{"formula": "Ti2CuAl(110) slab", "sg": "Pmmm, orthorhombic", "case": "t_film = 6.9 Å", "xc": "WC", "electronic density of states near the Fermi level (within about 0.2 eV) [states/eV per atom]": 1.164}
{"formula": "HfNF(100) slab", "sg": "Pmn21, orthorhombic", "case": "t_film = 8.3 Å", "xc": "DFT (PBEsol)", "conduction band minimum below the vacuum level [eV]": 2.4}
{"formula": "Pt2Ni3", "case": "slab model of the (100) surface, thickness ≈ 8 Å, indexed as {211} in the underlying cubic cell, Pd substituted for the outermost Pt", "xc": "DFT-LDA", "magnetic moment per atom [μ_B/atom]": 0.6}
{"formula": "Si2CGe(100) slab", "sg": "Pmn21, orthorhombic", "case": "t_film = 5.1 Å", "xc": "DFT-LDA", "remark": "doubtful: it includes the strain energy of another functional's geometry", "surface energy [J m⁻²]": 1.6}
{"formula": "Ti4C3N", "sg": "Pm-3m, cubic", "case": "substitutional bismuth impurity at the titanium site (next to 4 C and 2 N), 1 of 16 replaced", "xc": "DFT-LDA", "electronic density of states near the Fermi level (within about 0.4 eV) [states/eV per atom]": 0.277}
{"formula": "cupric oxide(101) slab", "sg": "P42/mmc, tetragonal", "case": "t_film = 7.6 Å", "xc": "r2SCAN meta-GGA", "average nearest-neighbour interatomic distance [Å]": 1.861, "separation of the film's two opposite outermost atomic planes [Å]": 6.029, "shortest nearest-neighbor distance [Å]": 1.829}
{"formula": "In3GaN3As(11-20) slab", "sg": "P3m1, trigonal", "case": "t_film = 5.4 Å", "xc": "DFT (PBEsol)", "average nearest-neighbour interatomic distance [Å]": 2.110, "separation of the film's two opposite outermost atomic planes [Å]": 4.804, "shortest nearest-neighbor distance [Å]": 1.894}
{"formula": "NiPdSi2", "sg": "Pmn21", "xc": "AM05", "electronic density of states near the Fermi level (within about 0.2 eV) [states/eV per atom]": 0.248}
{"formula": "Hf8C5", "sg": "R-3m, rhombohedral", "case": "substitutional zirconium impurity at the hafnium site (3-fold site), dopant: Zr, 3.12%", "xc": "DFT (PBEsol)", "electronic density of states near the Fermi level (within about 0.4 eV) [states/eV per atom]": 0.409}
{"formula": "Pd2PtCo3O6(100) slab", "sg": "C2/m, monoclinic", "case": "t_film = 9.8 Å", "xc": "DFT (PBE)", "remark": "doubtful: it includes the strain energy of another functional's geometry", "surface energy [J m⁻²]": 1.6}
{"formula": "orthorhombic lanthanum scandate(001) slab", "case": "t_film = 11.3 Å", "xc": "WC", "valence band maximum below the vacuum level [eV]": 5.5}
{"formula": "bismuth telluride", "sg": "R-3m, rhombohedral", "xc": "r2SCAN+D3(BJ)-ATM", "calculated widest band gap in the vicinity of the Fermi level [eV]": 0.488, "calculated E_LUMO − E_HOMO [eV]": 0.488, "experiment": "band gap = 0.15 eV (rhombohedral tetradymite, spectroscopy)"}
{"formula": "NaPb2LaTi4O12", "sg": "P-42m, tetragonal", "xc": "MACE-MPA-0 (machine-learned potential)", "atomic volume [A^3/atom]": 12}
{"formula": "antifluorite magnesium germanide", "xc": "DFT-LDA", "remark": "doubtful: the gap is so narrow that the bands may be crossed or inverted", "calculated minimum direct energy gap [eV]": 0.946, "experiment": "smallest direct gap = 1.64 eV"}
{"formula": "Mg3Pb3S5Se", "sg": "P3m1, trigonal", "case": "substitutional indium impurity at the lead site (site 3 of 3), 1 of 12 replaced", "xc": "PET-OMat-S (machine-learned potential)", "energy of substitution [eV]": 0.4}
{"formula": "CdI2-type hafnium disulfide", "xc": "PBE+D3(BJ)", "lattice constant a [Å]": 3.605, "c-axis lattice parameter [Å]": 5.746, "density ρ [g/cc]": 6.229, "average nearest-neighbour interatomic distance [Å]": 2.541, "mean interlayer distance [Å]": 5.747, "experiment": "a = 3.635, c = 5.856 Å, density = 6.03 g/cm³"}